DFT results

According to DFT-PBE, MoSi6TaV in P2, #3 (-1.2% (001) biaxial strain) has a unit-cell edge length a of 4.621 Å, a b-axis lattice constant of 6.419 Å, a unit-cell parameter c of 4.694 Å, a mass density of 6.771 g/cm^3, a mean nearest-neighbour distance of 2.498 Å and a shortest Si–X distance (X in the first shell) of 2.476 Å.
According to DFT (LDA), GeN8PbSi4 in R3m, #160 has an average volume per atom of 9.5 Å^3/atom.
At the PBE+D3(BJ) level, AlB7N8 in Pmm2, #25 shows an average volume per atom of 9.6 Å^3/atom.
According to HSEsol, BaBiClO2 in Cmcm, #63 (-2% (001) biaxial strain) has a computed direct gap Eg,dir of 4.433 eV. Experiment gives unstrained BaBiClO2 (Cmcm) a band gap of 3.71 eV (powder, UV-vis diffuse reflectance).
According to DFT-PBE, Al10Fe2Y in Cmcm, #63 has a formation energy per atom of -0.36 eV atom⁻¹.
According to rSCAN, breathing pyrochlore Cr4CuGaS8 has a maximum atom-resolved spin moment of 2.817 Bohr magnetons. When it is measured, the ordered moment is 2.47 μB (for Cr, 2 K, powder neutron diffraction).
At the WC level, Al2LaO6Y in P-3m1, #164 shows a computed direct gap Eg,dir of 3.670 eV.
At the DFT-r2SCAN level, Co2Ti in P63/mmc, #194 (remark: doubtful) shows a N(E) within ~0.4 eV of EF of 1.125 states/eV per atom, an electron spin polarization in an energy window around EF of -42.74 % and a maximum atom-resolved spin moment of 1.423 Bohr magnetons.